HSE06 run on ScNb2O6 (P21/c) finished: calculated band gap = 0.0 eV
HSE06 run on Mg7Al8SnO8N8 (P1) finished: calculated band gap = 3.6 eV
PBE0 run on TbMg4O(BO3)3 (Cm) (remark: 4f levels left out) finished: calculated band gap = 6.6 eV
r²SCAN run on Y7Al24MoO48 (C2) finished: calculated band gap = 2.8 eV
G0W0 with spin-orbit coupling run on ordered GaTe0.5Se0.5 (R3m) finished: calculated band gap = 1.4 eV [measured: GaTe0.5Se0.5 (alloy, monoclinic, C2/m): band gap = 1.8 eV (nanostructure, photoluminescence)]
an optimally tuned hybrid with spin-orbit coupling run on sulvanite-type copper tantalum telluride finished: calculated band gap = 1.8 eV
DD-r2SCANH with spin-orbit coupling run on Ag2InGaS4 (I-4) finished: calculated band gap = 2.3 eV
GW (G0W0 from r2SCAN) run on pseudobrookite-type magnesium dititanate finished: calculated band gap = 4.9 eV [measured: band gap = 3.6 eV (298 K)]
HSE06 run on Sr6NbO8 (Fm-3m) finished: calculated band gap = 1.3 eV
HSE06 run on Cu2SiTe3 (Cc) finished: calculated band gap = 0.9 eV
HSE06 run on BaZnOSe (Cmcm) finished: calculated band gap = 3.0 eV
DD-r2SCANH with spin-orbit coupling run on ordered CdTe0.8S0.2 (Imm2) finished: calculated band gap = 1.5 eV